Q: What does PBE give for C2 Ta1 Ti1 (R-3m, No. 166)?
A: The volume is 10.7 Å³/atom.

In the lab, FeBO3 (R-3c) shows a volume of 8.95 Å³/atom (diffraction).
Q: What does PBEsol give for calcite-type FeBO3 (remark: not the ground state)?
A: The volume is 8.9 Å³/atom.

Task: estimate the PBEsol result for Mg1 Sb2 (P2_1/m, No. 11).
Answer: volume 26.0 Å³/atom

Q: What does PBEsol give for Cd2 Mg1 Te4 Zn1 (Pm, No. 6) (remark: doubtful)?
A: The mean electronic relative permittivity is 8.377 and the long-wavelength refractive index (mean over directions) is 2.894.